Formula & Symmetry & Case & Functional & Remark & Result & experiment \\
\hline
cadmium chloride & - & free-standing 2D crystal, uniaxially strained in-plane by +3%, normal to a shortest lattice vector, remaining dimensions unchanged & DFT-PBEsol & - & VBM depth below vacuum 7.9 eV & - \\
PdNi & R-3m, no. 166 & in the NiFe lattice & DFT-PBEsol & - & DOS near E$_{F}$ (about ±0.2 eV) 1.439 states/eV per atom; average Fermi velocity 3.093 10⁵ m/s; spin polarization ratio near the Fermi energy -57.24 %; max. atomic spin moment m$_{s}$ 0.698 μB & - \\
NiZrSi$_{2}$ & P4/mmm, no. 123 & - & revPBE & - & atomic volume 15 Å³ per atom & - \\
rocksalt vanadium monoxide & - & -3% isotropic strain within the (110) plane & DFT-PBEsol & - & atomic volume 9 Å³ per atom & unstrained VO (Fm-3m): volume = 8.74 Å³/atom (diffraction) \\
AlGa$_{5}$N$_{6}$ & Cm, no. 8 & -1.5% isotropic strain within the (001) plane & GFN1-xTB (tight binding) & - & atomic volume 13 Å³ per atom & - \\
indium & Im-3m, no. 229 & - & WC & - & atomic volume 26 Å³ per atom & In (I4/mmm): volume = 25.49 Å³/atom (diffraction) \\
BiSc$_{2}$SbSe$_{4}$Te$_{2}$ & - & free-standing 2D crystal, biaxial strain ε$_{∥}$ = +2% & DFT-HSE06 & doubtful & E$_{vac}$ − E$_{CBM}$ 3.4 eV & - \\
Al$_{6}$Cu$_{2}$Rh & C2/m, no. 12 & - & DFT-r2SCAN & - & d$_{min}$(Rh–first shell) 2.507 Å; distance from rhodium to the furthest atom in its first coordination sphere 2.798 Å & - \\
MoWS$_{3}$Se & P3m1, no. 156 & +1.6% isotropic strain within the (0001) plane & GFN1-xTB (tight binding) & - & atomic volume 18 Å³ per atom & - \\
Al$_{7}$Cu$_{3}$Co$_{2}$Ru$_{2}$ & P4mm, no. 99 & at p = 9 GPa & DFT-PBE & - & magnetic moment per atom 0.0 Bohr magnetons per atom & - \\
TiSSe & - & sheet, on the lattice of SnSSe & DFT-PBEsol & doubtful & VBM depth below vacuum 5.7 eV & - \\
SnSi$_{4}$Ge$_{5}$ & I-4, no. 82 & +1% [001] uniaxial strain, lateral dimensions fixed & GFN1-xTB (tight binding) & doubtful & CBM effective mass 0.29 m0 & - \\
NiPtCoMn & Imma, no. 74 & - & MACE-MPA-0 (machine-learned potential) & - & atomic volume 13 Å³ per atom & - \\
Sn$_{2}$CGe & R3m, no. 160 & - & SevenNet-0 (machine-learned potential) & doubtful: it relaxed to a cell whose proportions differ from the given one's by over 8% & atomic volume 22 Å³ per atom & - \\
Zr$_{2}$LaNaO$_{6}$ & Amm2, no. 38 & - & vdW-DF-cx & - & ΔH$_{f}$ -3.5 eV/atom & - \\
AlGaSb$_{2}$ & C2/m, no. 12 & - & DFT-PBE & - & atomic volume 24 Å³ per atom & - \\
AlSc$_{2}$N$_{3}$ & I-4m2, no. 119 & - & DFT-PBE & - & computed electronic band gap 2.1 eV & - \\
niobium ditelluride & P6$_{3}$/mmc, no. 194 & - & DFT (LDA) & - & wavenumber of the lowest-lying optical phonon at the Brillouin zone centre (negative if imaginary) 33.00 cm-1 & - \\
Bi$_{2}$Cd$_{3}$S$_{2}$Cl$_{8}$ & C2/m, no. 12 & - & DFT (LDA) & - & Hill shear modulus 13.24 GPa; isotropic Young's modulus in the Voigt–Reuss–Hill (VRH) scheme 36.38 GPa; polycrystalline Poisson's ratio ν (Hill average) 0.373; isotropic aggregate V$_{P}$ 3.584 km s⁻¹; v$_{t}$ (polycrystal) 1.610 km s⁻¹ & - \\
magnesium oxide & - & uniaxial strain ∥ [111]: +2% & PBEsol+D3 & - & CBM effective mass 0.32 m0 & - \\
YFe3 & R-3m & -0.8% biaxial strain in the (0001) plane & SevenNet-l3i5 (machine-learned potential) & - & strain energy E$_{s}$ 0.939 meV per atom; half-trace of the in-plane stress tensor (compression negative) -1.220 GPa & - \\
Sb$_{8}$Se$_{3}$Te & P3m1, no. 156 & -1.2% isotropic strain within the (0001) plane & PET-OMat-S (machine-learned potential) & - & atomic volume 29 Å³ per atom & - \\
titanium nitride & - & at p = 9 GPa & PET-OMat-S (machine-learned potential) & without LO-TO splitting & top zone-centre optical mode 522 cm-1 & - \\
SnSi$_{5}$C$_{6}$ & P3m1, no. 156 & - & PET-OMat-S (machine-learned potential) & - & ΔH$_{f}$ 0.0 eV/atom & - \\
ZnCdTe$_{2}$ & R3m, no. 160 & - & HSE06@PBE & - & computed electronic band gap 1.3 eV & - \\
ZrHf$_{3}$S$_{8}$ & C2/m, no. 12 & +1.6% [001] uniaxial strain, lateral dimensions fixed & PBE+D3(BJ) & - & average nearest-neighbor distance 2.547 Å; d$_{min}$(S–first shell) 2.544 Å; distance from sulfur to the furthest atom in its first coordination sphere 2.571 Å & - \\
W$_{4}$S$_{3}$Se$_{5}$ & P3m1, no. 156 & uniaxial strain ∥ [0001]: +1.5% & MACE-MPA-0+D3(BJ) (machine-learned potential) & - & strain energy E$_{s}$ 1.016 meV per atom; uniaxial stress (tension positive) 1.064 GPa & - \\
In$_{4}$N$_{2}$PSb & Cm, no. 8 & under biaxial strain of +2% in the (001) plane, other dimensions fixed & r²SCAN+SOC & - & DOS near E$_{F}$ (about ±0.2 eV) 0.179 states/eV per atom & - \\
Fe$_{3}$N$_{4}$ & Fd-3m, no. 227 & - & DFT (LDA) & - & DOS near E$_{F}$ (about ±0.4 eV) 0.707 states/eV per atom; spin polarization ratio near the Fermi energy -26.91 %; max. atomic spin moment m$_{s}$ 1.565 μB & - \\
W$_{3}$V$_{2}$TiN$_{6}$ & Imm2, no. 44 & uniaxial strain ∥ [001]: +1.5% & MACE-MPA-0 (machine-learned potential) & - & strain energy E$_{s}$ 2.948 meV per atom; uniaxial stress (tension positive) 6.505 GPa & - \\
In$_{3}$YTe$_{4}$ & I422, no. 97 & - & DFT-r2SCAN & - & DOS near E$_{F}$ (about ±0.2 eV) 0.396 states/eV per atom & - \\
ZrSiGe$_{2}$ & P3m1, no. 156 & - & MACE-MPA-0 (machine-learned potential) & - & wavenumber of the lowest-lying optical phonon at the Brillouin zone centre (negative if imaginary) -61.76 cm-1 & - \\